DFT results

## orthorhombic CuGeO3
vdW-DF2 results
remark: not the ground state
magnetic moment: 0.02 μ_B/atom

## Zn3CoN (space group P4/mmm), +2% uniaxial strain along [001], other dimensions held
LAK results
magnetic moment: 0.26 μ_B/atom

## Ag2CrO2 (space group P-3m1)
r²SCAN+SOC results
magnetic moment: 0.55 μ_B/atom

## Sr3Co2O6 (space group I4/mmm)
DFT-r2SCAN results
magnetic moment: 0.58 μ_B/atom
experiment: Sr3Co2O6 (R-3c): saturation moment per atom 0.4091 μB (powder, in a saturating field, SQUID magnetometry)